Compound, Symmetry, Case, Method, Result, measured
1T-TiTe2, P-3m1, (0001) surface, r²SCAN+D4, electron work function 4.99 eV, "TiTe2 (1T-CdI2 type, P-3m1): work function = 5.5 eV ((001) face, very-low-energy electron diffraction)"
orthorhombic Hg₃FeS₄, "Pmm2, orthorhombic", -, r2SCAN meta-GGA, formation enthalpy -0.27 eV atom⁻¹, -
tetragonal NiPtO₂, "I4₁22, tetragonal", -, r²SCAN+U, maximum local magnetic moment 1.61 μB; magnetic polarization J 0.00 T; FM stabilisation energy against the most favourable competing order -38.8 meV per magnetic atom, -
tetragonal BaXeF₈, "P422, tetragonal", -, r²SCAN+rVV10, average volume per atom 14.5 Å3/atom, -
V3GaC2, P63/mmc, -, G0W0@r²SCAN, G0W0 electron lifetime at 2 eV 2.8 fs; G0W0 electron inelastic mean free path at 2 eV 0.6 nm; G0W0 electron inelastic mean free path at 5 eV 0.5 nm; τ_h at 2 eV (G₀W₀) 6.7 fs; hot-hole inelastic mean free path λ_h at 2 eV from one-shot GW 2.0 nm, -
monoclinic tin selenide, "P2₁/m, monoclinic", -, HSE06 hybrid DFT, computed electronic band gap 0.71 eV, "SnSe (Pnma): band gap = 0.86 eV (300 K, indirect)"
cubic CaCu₃O₄, "Pm3̄n, cubic", -, an independent-particle absorption spectrum (r²SCAN+U), theoretical maximum solar cell efficiency for a film 100 nm thick 16.2 %, -
cubic LaY₃O₆, "Ia3̄, cubic", -, HSE06 hybrid DFT, average volume per atom 15.7 Å3/atom, -